Q: What does PBEsol+D3 give for cubic BAs (space group F-43m) (+3% uniaxial strain along [001])?
A: The wavenumber of the lowest-lying optical phonon at the Brillouin zone centre (negative if imaginary) is 683.4 cm-1.

Task: estimate the PET-OMAD-S+D3(BJ) (machine-learned potential) result for MgTe (space group R-3m) (-3% uniaxial strain along [11-20]).
Answer: V/N 29.6 A^3/atom
Experimentally, unstrained MgTe (P63mc) has a volume of 32.42 Å³/atom (diffraction).

Q: What does r2SCAN give for double perovskite Br6Cs2InNa?
A: The mean high-frequency relative permittivity is 3.100, the direction-averaged n(0) is 1.761 and the birefringence (ne − no) is 0.000.

Q: What does LDA give for Cl6MoTl2 (space group #225)?
A: The magnetic moment per atom is 0.22 Bohr magnetons per atom.

Task: estimate the PBEsol result for FrCs3Br4 (space group Cmmm).
Answer: CBM effective mass 0.35 m0

Q: What does WC give for B7As2Sb5 (space group R3m) (remark: doubtful: it includes the strain energy of another functional's geometry)?
A: The E_form is 0.31 eV atom⁻¹.

Q: What does r2SCAN give for Cl5F3Pd2 (space group #8)?
A: The wavenumber of the lowest-lying optical phonon at the Brillouin zone centre (negative if imaginary) is 68.25 cm-1.

Task: estimate the PBEsol result for Ta2V3Ge (space group R-3m).
Answer: c33 379.2 GPa, c44 98.08 GPa, direction-averaged ωp 3.494 eV, basal-plane Drude plasma energy ħω_p 3.444 eV, c-axis unscreened plasma energy 3.591 eV and bulk resistivity × MFP, directional mean 11.63 10⁻¹⁶ Ω m²

Task: estimate the optB86b-vdW result for Au4La (space group #139).
Answer: electronic DOS in a window of about ±0.4 eV centered on the Fermi energy 0.368 states/eV per atom

Task: estimate the SCAN+rVV10 result for MgZn2S2Se (space group Imm2).
Answer: calculated direct gap Eg,dir 2.679 eV

Task: estimate the LDA result for Ti2Ni (space group I4/mmm) (-1.2% biaxial strain in the (001) plane).
Answer: wavenumber of the lowest-lying optical phonon at the Brillouin zone centre (negative if imaginary) 182.9 cm-1

Task: estimate the r2SCAN result for Mo3Sn (space group #123).
Answer: K0 223 GPa